First-principles data

Task: estimate the r2SCAN result for monoclinic In2Y7Se3 (space group #12) (remark: doubtful).
Answer: volume per atom 27.3 Å³ per atom

Task: estimate the HSE06 result for orthorhombic Pt3Ni2Pd4 (space group #42) (remark: doubtful).
Answer: volume per atom 14.4 Å³ per atom

Q: What does HSE06 give for Sn substituting for Nb in Nb3Rh (space group Pm-3n) (1 in 24)?
A: The density of states within about 0.4 eV of the Fermi energy is 0.533 states/eV per atom.

Q: What does HISS give for Mg2La3Ag (space group C2/m)?
A: The density of states within about 0.4 eV of the Fermi energy is 0.818 states/eV per atom.

Task: estimate the LDA result for the neutral aluminum vacancy (site 1 of 3) in tetragonal Al5AgTi4 (space group #123) (pure-element reservoirs, 40-atom supercell) (remark: doubtful: it includes the strain energy of another functional's geometry).
Answer: ΔE_f 2.94 eV

Task: estimate the vdW-DF-cx result for a freestanding sheet of trigonal ordered In0.5Ga0.5Se (space group #156) (layer count 2).
Answer: cleavage energy 0.25 J/m^2

Q: What does LDA give for the (001) face of monoclinic RhMg2Ca8 (space group #12) (6.7-Å-thick slab) (remark: doubtful: it includes the strain energy of another functional's geometry)?
A: The specific surface energy is 0.66 J/m^2.

Q: What does LDA give for the neutral sulfur vacancy (site 1 of 4) in trigonal PtSnS4 (space group #164) (36-atom host supercell)?
A: The calculated largest E_g near the Fermi energy is 0.446 eV and the calculated energy separation between the highest filled and lowest empty states is 0.446 eV.

Task: estimate the rVV10 result for a freestanding sheet of rhombohedral In3Se4 (space group #166) (layer count 2) (remark: doubtful).
Answer: cleavage energy 0.39 J/m^2

Task: estimate the OFR2 result for a barium dopant on a calcium site in rhombohedral Cu3CaS3 (space group #148) (1 out of 8) (remark: doubtful: it includes the strain energy of another functional's geometry).
Answer: substitution energy E_sub 0.43 eV

Q: What does HSE06 give for the neutral ruthenium vacancy (site 1 of 3) in hexagonal RhRu5 (space group #187) (54-atom host supercell)?
A: The density of states within about 0.4 eV of the Fermi energy is 0.713 states/eV per atom.

Task: estimate the HSE06 result for the (100) face of tetragonal Sn2Zn2Eu (space group #129) (9.1-Å-thick slab).
Answer: density of states within about 0.2 eV of the Fermi energy 0.219 states/eV per atom, spin polarization ratio near the Fermi energy -4.33 % and largest local spin magnetic moment μ_spin 7.004 Bohr magnetons

Q: What does PBEsol give for a (110) film of ZrTiO4 (about 7 Å thick ({100} on the underlying tetragonal axes))?
A: The E_vac − E_CBM is 4.87 eV.

Task: estimate the r2SCAN result for La2OsRhSi4 (space group Pm).
Answer: density of states within about 0.4 eV of the Fermi energy 0.363 states/eV per atom

Q: What does LDA give for Mg2AgGaSe4 (space group I-42m)?
A: The electron band mass is 0.13 mₑ.

Task: estimate the PBEsol+DMFT result for a palladium dopant on a tantalum site in WC-type tantalum nitride (25% Pd-doped).
Answer: largest persistent d-electron local moment in the paramagnet 0.022 Bohr magnetons and maximum short-time (τ = 0) d-shell moment 0.786 Bohr magnetons

Q: What does HSE06 give for the (100) face of orthorhombic VTi2O6 (space group #58) (9.3-Å-thick slab) (remark: doubtful: the run may have ended in a false, metastable or unconverged electronic or spin state)?
A: The largest local spin magnetic moment μ_spin is 1.531 Bohr magnetons.

Task: estimate the PBEsol result for a neutral Sc vacancy in Sc2InAlN4 (space group P4/mmm) (32-atom cell) (remark: doubtful: the moment doesn't fit the electron count, so bands are partly filled on this k-mesh).
Answer: total spin moment m_s of the cell 0.668 Bohr magnetons and largest local spin magnetic moment μ_spin 0.214 Bohr magnetons

Q: What does HSE06 give for tetragonal BiZrY (space group #139) (remark: doubtful: it includes the strain energy of another functional's geometry)?
A: The E_f is -0.71 eV atom⁻¹.

Task: estimate the r2SCAN result for a cadmium dopant on an indium site in tetragonal InPtRh2 (space group #123) (1 out of 8).
Answer: density of states within about 0.4 eV of the Fermi energy 0.836 states/eV per atom

Q: What does HSE06 give for a lead dopant on a niobium site in fergusonite lanthanum niobate (space group #15) (1 out of 4)?
A: The calculated largest E_g near the Fermi energy is 3.355 eV, the calculated energy separation between the highest filled and lowest empty states is 0.189 eV, the total spin moment m_s of the cell is 1 Bohr magnetons and the largest local spin magnetic moment μ_spin is 0.296 Bohr magnetons.
As measured, undoped LaNbO4 (monoclinic fergusonite, C2/c) has a band gap of 4.35 eV (powder, UV-vis diffuse reflectance).

Task: estimate the TASK result for rhombohedral In3Se2 (space group #166).
Answer: density of states within about 0.4 eV of the Fermi energy 0.229 states/eV per atom

Q: What does HSEsol give for the (010) face of orthorhombic Rh6Zr5Sc (space group #65) (13.8-Å-thick slab)?
A: The calculated energy gap is 0.00 eV.

Q: What does AM05 give for monoclinic WTaB2 (space group #6) (remark: doubtful: it includes the strain energy of another functional's geometry)?
A: The energy relative to the composition-weighted average of WB and TaB in their Cmcm forms is -18.65 meV/atom.